Simulation summary

| crystal | symmetry | case | method | remark | result | experimental value |
|---|---|---|---|---|---|---|
| SrLaH5 | C2/m, no. 12 | - | r2SCAN meta-GGA | - | density 4.14 g/cm³; energy above competing phases 7 meV/atom; cohesive energy 3.16 eV/atom | - |
| Rh8Cu3Sn6 | C2/m, no. 12 | spin polarisation off | r2SCAN meta-GGA | - | formation energy -0.35 eV per atom | - |
| CsSiN2H | Cmcm, no. 63 | - | r²SCAN+rVV10 | - | density 3.88 g/cm³; energy above competing phases 33 meV/atom; cohesive energy 4.31 eV/atom; states at Fermi level 0.08 per eV per atom | - |
| CrB-type nickel monoboride | - | - | DFT (PBE) | - | net magnetic moment 0.00 μB per atom | - |
| surface of H–Si–Si(O)–OH dimers strained by +0.5% | - | - | VASP (PBE, initial state) | - | O 1s shift -0.34 eV; Si 2p shift of the right atom 0.56 eV | - |
| Ba2PdO3 | Immm, no. 71 | - | GW (G0W0 from r²SCAN) | - | calculated band gap 1.76 eV | - |
| Sr2MnZrO6 | Fm-3m, no. 225 | - | r²SCAN+U | - | density 5.58 g/cm³ | - |
| Y2In | P63/mmc, no. 194 | (10-12) facet | DFT (PBE) | - | surface energy 1.05 J/m² | - |
| Hf(HPO3)2 | P-3m1, no. 164 | - | r²SCAN+rVV10 | - | electron self-trapping energy 0.13 eV; depth of the self-trapped electron's level 1.10 eV | - |
| rubidium molybdate | Pnma, no. 62 | - | r2SCAN meta-GGA | - | formation energy -2.27 eV per atom | Rb2MoO4 (C2/m): formation enthalpy = -1493.7 kJ/mol |
| LiMoO2 | C2/m, no. 12 | neutral O vacancy (V_O) | r²SCAN+U | - | change of the net moment by a vacancy 0.00 μB | - |
| La2PdAu | P21/m, no. 11 | - | r2SCAN meta-GGA | - | density 9.07 g/cm³; energy above competing phases 4 meV/atom; cohesive energy 4.71 eV/atom; states at Fermi level 0.80 per eV per atom | - |
| 4H-SiC, doped with 10^19.95 cm⁻³ Al, grown at 2200 °C with anion share 0.5 and 10^−1 bar of hydrogen | - | - | VASP (PBEsol) | hydrogen from H2 or its compound with the anion, whichever gives it the lower chemical potential; in holes, at the solubility limit | log10 of the doping limit per cm³ 20.63 | - |
| BP doped to 10^17.4 cm⁻³ with beryllium and grown at 1100 °C with the anion chemical potential a fraction 1 of the way from the anion-poor to the anion-rich limit | - | - | HSE (25% exact exchange, 33% in cubic BN) | - | acceptor level 0.0820 eV | - |
| CuAlO2–CuGaO2 alloy (50% CuGaO2) doped with Mg to 10^20.7 cm⁻³, grown at 700 °C, anion share 0.6, copper share 1 and a hydrogen partial pressure of 10^−2 bar, with a post-growth anneal at 600 °C | - | - | Our DFT code (r²SCAN) | hydrogen from H2 or its compound with the anion, whichever gives it the lower chemical potential; an upper limit | log10 of the compensating charge per cm³ 12 | - |
| CsAu2Ge2 | Cmcm, no. 63 | - | DFT (PBE) | - | density 7.51 g/cm³; energy above competing phases 18 meV/atom; cohesive energy 3.06 eV/atom; states at Fermi level 0.28 per eV per atom | - |
| germania | I41/amd, no. 141 | - | r²SCAN+rVV10 | - | calculated band gap 3.34 eV | GeO2 (rutile, P42/mnm): band gap = 4.68 eV (10 K, optical absorption) |
| Sr2PbHf2O7 | I4/mmm, no. 139 | - | r2SCAN meta-GGA | - | formation energy -3.16 eV per atom | - |
| KBiCo2O6 | C2/m, no. 12 | spin polarisation off | r2SCAN meta-GGA | - | density 5.14 g/cm³; cohesive energy 4.27 eV/atom | - |
| AlMoReO8 | Cm | - | r2SCAN meta-GGA | - | net magnetic moment 0.00 μB per atom | - |
| Au overlayer on Ag(111) at a temperature of 25 °C and a pressure of 1 Pa | - | - | Our DFT code (PBE) | counted from water less hydrogen | energy of adsorbed O 2.69 eV | - |
| lithium aluminum disulfide | F-43m, no. 216 | gap: HSE06 | the Bethe-Salpeter equation (on r²SCAN's bands) | - | binding energy of the lowest singlet exciton by the Bethe-Salpeter equation 0.245 eV; height of the lowest singlet exciton above the lowest triplet 2.0 meV | - |
| pyrochlore samarium dititanate | - | - | r2SCAN meta-GGA | - | density 6.31 g/cm³; energy above competing phases 27 meV/atom | - |
| GaAs, doped with 10^20 cm⁻³ Mg, grown at 400 °C with anion share 0.65 | - | - | VASP (PBEsol with hybrid band edges) | in holes, at the solubility limit | log10 of the doping limit per cm³ 16.83 | - |
| gallium oxyhydroxide | R3m, no. 160 | - | r2SCAN meta-GGA | - | density 4.85 g/cm³; energy above competing phases 24 meV/atom; cohesive energy 4.41 eV/atom | GaO(OH) (phase not stated): density = 5.23 g/cm³ (orthorhombic) |
| AlN: AlN with 3 N, 1 Sc and 1 Si added, and 2 Al removed, in charge state +1, structure 7fcc37 | - | - | r2SCAN meta-GGA | - | energy from the start -0.35 eV | - |
| LaRhSi | P4/nmm | - | r²SCAN+rVV10 | - | net magnetic moment 0.05 μB per atom | - |
| In2ZrI6 | P21/c, no. 14 | gap: HSE06, wavelength: 589, thickness: 500 | HSE06, changed by as much as spin-orbit coupling changes PBE's | - | calculated band gap with spin-orbit coupling 1.77 eV | - |
| BaRh2Ge2 | I4/mmm | (001) surface | DFT (PBE) | - | surface energy 0.69 J/m² | - |
| BaTh3Ir4 | Pmmn | - | DFT (PBE) | - | volume 25.0 Å³ per atom | - |
| HfGa2 | I41/amd | - | r2SCAN meta-GGA | - | net magnetic moment 0.00 μB per atom | - |
| {Ca8Lu3Y1}[Hf8](Al12)O48:Ce | - | - | ΔSCF with PBEsol | - | emission energy 2.844 eV | - |